We ran r2SCAN meta-GGA on Zr5VAu2 (space group P-4m2) and found that its volume is 20.0 Å³ per atom. When Ca2Au3Ga4 (space group Cmce) is calculated with r2SCAN meta-GGA, the volume is 19.7 Å³ per atom. We ran r2SCAN+rVV10 on GaSnBrCl2 (space group P21/m) and found that its volume is 32.5 Å³ per atom. We ran r2SCAN meta-GGA on CoNi5Zn6 (space group Cmmm) and found that its volume is 11.6 Å³ per atom. We ran r2SCAN+rVV10 on Tl4Sm3ErS8 (space group R-3m) and found that its volume is 26.4 Å³ per atom. We ran r2SCAN meta-GGA on Ca5Ga2 (space group Ibam) and found that its volume is 30.1 Å³ per atom. We ran r2SCAN+rVV10 on Ba2Rh2SnSi (space group P4mm) and found that its volume is 29.5 Å³ per atom. When Ti5MoRh4 (space group P4/mmm) is calculated with r2SCAN meta-GGA, the volume is 14.9 Å³ per atom. We ran r2SCAN meta-GGA on ordered Rb1.5K0.5RhO3 (space group C2/m) and found that its volume is 21.9 Å³ per atom. We ran r2SCAN meta-GGA on YNi3Ga2 (space group P-62m) and found that its volume is 14.8 Å³ per atom. Experiment gives YNi3Ga2 (P6/mmm) a volume of 14.99 Å³/atom (diffraction). We ran r2SCAN meta-GGA on NbRh2Pd2 (space group Cmcm) and found that its volume is 14.8 Å³ per atom. When SrAuSi (space group P-6m2) is calculated with r2SCAN meta-GGA, the volume is 24.5 Å³ per atom.